Simulation summary

When trigonal CuScS2 (P3m1) is calculated with DFT-r2SCAN, the computed bandgap is 1.08 eV. As measured, it has a band gap of 1.8 eV (optical absorption). We ran DFT-r2SCAN on trigonal BiTiRuO6 (P312) and found that its crystal density is 6.62 g/cc, its decomposition energy (negative if stable) is -3 meV per atom and its E_coh per atom is 5.26 eV per atom. When triclinic ErZrSbO5 (P-1) is calculated with DFT-r2SCAN, the mean atomic volume is 14.4 A^3/atom. When orthorhombic TiO(CO3) (Pbca) is calculated with r2SCAN+rVV10, the ΔH_f is -2.35 eV per atom. We ran DFT-r2SCAN on monoclinic CuAl3O6 (P2/m) and found that its net spin moment is 0.00 μB per atom. We ran DFT-r2SCAN on tetragonal Ta2O3 (P4/m) and found that its ΔH_f is -2.53 eV per atom. We ran DFT-HSE06 on cubic perovskite strontium metasilicate and found that its computed bandgap is 4.73 eV. When triclinic ZnMnCrTe3 (P1) is calculated with r2SCAN+rVV10, the maximum local magnetic moment is 4.37 μB, the saturation magnetisation μ_0M_s is 0.00 T and the magnetic energy difference ΔE = E_other − E_FM (lowest-energy other order) is -41 meV per magnetic atom. We ran a learned potential, on a structure that the potential relaxed and DFT didn't on tetragonal Ti5FeSi2B2 (P4/mbm) and found that its MLIP-relaxed volume (no DFT relaxation) is 13.31 A^3/atom, its MLIP formation energy (MLIP-relaxed structure, no DFT relaxation) is -0.166 eV per atom and its ML-potential decomposition energy (negative if stable, structure relaxed by the potential and not by DFT) is 586 meV per atom. We ran r2SCAN+U on monoclinic GaVO3 (C2/c) and found that its maximum local magnetic moment is 1.54 μB, its saturation magnetisation μ_0M_s is 0.00 T and its magnetic energy difference ΔE = E_other − E_FM (lowest-energy other order) is -22.5 meV per magnetic atom. When Tm2CuO4 (I4/mmm) is calculated with r2SCAN+U, the ΔH_f is -3.10 eV per atom. We ran DFT-r2SCAN on the (001) surface of Cd3Cr8GeS16 (P-4m2) and found that its specific surface energy is 0.65 J/m^2. When a rhombohedral yttrium sulfide(0001) slab (R-3c) is calculated with DFT-r2SCAN, the VBM depth below vacuum is 7.65 eV. When Zr3Co3GaGe2 (P-62m) is calculated with DFT-r2SCAN, the maximum local magnetic moment is 1.52 μB, the saturation magnetisation μ_0M_s is 0.00 T, the magnitude of the spin polarization at the Fermi level is 0.00 % and the magnetic energy difference ΔE = E_other − E_FM (lowest-energy other order) is -24 meV per magnetic atom. When orthorhombic Li5AsH2 (Cmmm) is calculated with r2SCAN+rVV10, the rigidity modulus is 33 GPa and the tensile modulus is 74 GPa. We ran DFT-r2SCAN on LiCuS (P63/mmc) and found that its crystal density is 3.84 g/cc, its decomposition energy (negative if stable) is 67 meV per atom and its E_coh per atom is 3.60 eV per atom. We ran r2SCAN+rVV10 on cubic Ag3Sn5Bi2 (I-43m) and found that its net spin moment is 0.00 μB per atom. When CaBe4SiP2 (R-3m) is calculated with DFT-r2SCAN, the net spin moment is 0.00 μB per atom. When tetragonal NaMg4 (I-4) is calculated with DFT-r2SCAN, the crystal density is 1.56 g/cc, the decomposition energy (negative if stable) is 90 meV per atom, the E_coh per atom is 1.49 eV per atom and the DOS at E_F is 0.43 per eV per atom. When CuCo2Se3 (Pnma) is calculated with r2SCAN+rVV10, the net spin moment is 0.00 μB per atom. We ran DFT-r2SCAN on monoclinic Hf2TaC (P2_1/m) and found that its crystal density is 13.64 g/cc, its decomposition energy (negative if stable) is 46 meV per atom, its E_coh per atom is 7.61 eV per atom and its DOS at E_F is 0.73 per eV per atom. When BaV2F12 (Fd-3) is calculated with DFT-HSE06, the net spin moment is 0.00 μB per atom. We ran DFT-r2SCAN on hexagonal Cu3ScO3 (P6_3/mcm) and found that its crystal density is 5.78 g/cc, its decomposition energy (negative if stable) is 257 meV per atom and its E_coh per atom is 4.91 eV per atom. We ran DFT-r2SCAN on orthorhombic W2NiC2 (Imm2) and found that its mean atomic volume is 10.5 A^3/atom.